First-principles data

Nb2 Ni3 Si1 in P6_3/mmc, #194 | DFT-r2SCAN | bulk elastic modulus: 223 GPa
Bi2 Co1 Ho5 in Pnma, #62 | r2SCAN+rVV10 | ρ: 10.26 g/cc | ΔE vs. competing phases: -22 meV per atom | DOS at the Fermi level: 0.60 per eV per atom
Cu47 Mg1 Sn16 in Cm, #8, Mg at infinite dilution | DFT-r2SCAN (remark: with the Mg on Sn) | dopant heat of solution ΔH_sol: -0.29 eV | dissolution energy per dopant atom at saturation: 0.42 eV | dopant relaxation volume: -3.7 Å3 | solute-vacancy binding energy: -0.06 eV
S2 Sc3 Si1 in Cmcm, #63 | DFT-r2SCAN | bulk elastic modulus: 105 GPa
Ca1 Hf3 N4 in P6_3/mmc, #194, (0001) facet | DFT-r2SCAN (remark: on (0001), next to Ca) | EFS(H2O dissociation, adjacent fragments, r²SCAN): -3.63 eV
N1 Ti36 in P-3m1, #164, no spin | DFT-r2SCAN | ρ: 4.60 g/cc | cohesive energy Ec: 4.79 eV per atom | DOS at the Fermi level: 0.751 per eV per atom
As3 Na1 Rh4 in P4/mmm, #123 | DFT-r2SCAN | ρ: 8.20 g/cc | ΔE vs. competing phases: 9 meV per atom | cohesive energy Ec: 4.51 eV per atom | DOS at the Fermi level: 0.24 per eV per atom
Bi2 Si1 Th3 in Fddd, #70 | r2SCAN+rVV10 | ρ: 10.00 g/cc | ΔE vs. competing phases: -1 meV per atom | cohesive energy Ec: 5.60 eV per atom | DOS at the Fermi level: 0.58 per eV per atom
beta-Li2BeSiO4 | DFT-HSE06 | calculated band gap: 8.04 eV
Ca2 O4 Si1 in Pbam, #55 | a search for surface states (r2SCAN) (remark: a learned potential puts a cut that couldn't be used 0.34 J/m² lower; the crystal distorts in a learned potential) | calculated surface electronic gap from a semilocal exchange-correlation functional: 1.45 eV
C1 F1 O3 Rb1 Sr1 in P-6m2, #187 | DFT-r2SCAN | ρ: 3.60 g/cc | ΔE vs. competing phases: -9 meV per atom | cohesive energy Ec: 5.40 eV per atom
O4 Si1 V2 in Fd-3m, #227 | r2SCAN+U | highest magnetic moment on any atom: 2.14 μ_B | μ_0M_s: 0.00 T | FM stabilisation energy against the most favourable competing order: -350 meV per magnetic atom
sperrylite (PtAs2) | DFT-r2SCAN | formation energy from the elements: -0.59 eV per atom; vs measured: formation enthalpy = -176 kJ/mol (give or take 0.051, at 298 K, from decomposition pressures by torsion effusion)
Ba2 Hf1 S4 in I4/mmm, #139 | r2SCAN+rVV10 | atomic volume: 27.2 Å^3/atom
La7 Ni16 in I-42m, #121 | DFT-r2SCAN | ρ: 8.38 g/cc | ΔE vs. competing phases: -16 meV per atom | cohesive energy Ec: 4.70 eV per atom | DOS at the Fermi level: 0.56 per eV per atom
O1 Sc2 Se2 in C2/m, #12, (010) facet | DFT-r2SCAN (remark: about 1.2 eV more on a face of like energy) | EA (semi-local DFT): 3.53 eV | ionization potential (semilocal DFT): 4.94 eV